Computed values

trigonal InGaAlAs3 (P3m1) | r²SCAN | hole mass (harmonic mean over directions): 0.109 m_e
orthorhombic MnSe (Pmc21), -2% uniaxial strain along [100] | PET-OMat-S+D3(BJ) (machine-learned potential) | volume: 25 Å³ per atom; vs experiment: unstrained MnSe (P63mc): volume 24.70 Å³/atom (diffraction)
Zn3InGaO6 (R3m) | SCAN | computed smallest direct gap: 1.314 eV
GeNiSi (F-43m), +2% biaxial strain in the (001) plane | GGA-PBEsol | density: 6.141 g/cm³ | mean distance to the nearest neighbour: 2.411 Å | shortest distance from Ge to its first shell of neighbours: 2.411 Å | longest distance from Ge to its first shell of neighbours: 2.411 Å | strain normal to the (001) plane: -2.459 %